Computed values

At the DFT (PBEsol) level, a neutral vacant Ni site in CaF2-type nickel disilicide (cell size N_atoms = 24) shows a mean outward shift of the defect site's first shell of neighbours of -0.094 Å and a largest shift of a host atom of 0.094 Å.
According to PET-OMat-S (machine-learned potential), a neutral Se-on-S antisite (next to 3 Mo) in MoTaS2Se2 in P3m1 (24-atom simulation cell, with respect to the elemental phases) (remark: doubtful: it includes the strain energy of another functional's geometry) has a defect formation energy of 0.31 eV.
At the DFT (PBE) level, the (10-10) surface of wurtzite ZnO in P63mc (5.7 Å film) shows an electron affinity of 4.55 eV. Measurements on it find an electron affinity of 4.6 eV ((10-10) face).
According to HSE06@PBE, the (100) surface plane of aluminum tantalate in C2/m (17.4 Å slab) has an ionization energy of 8.80 eV.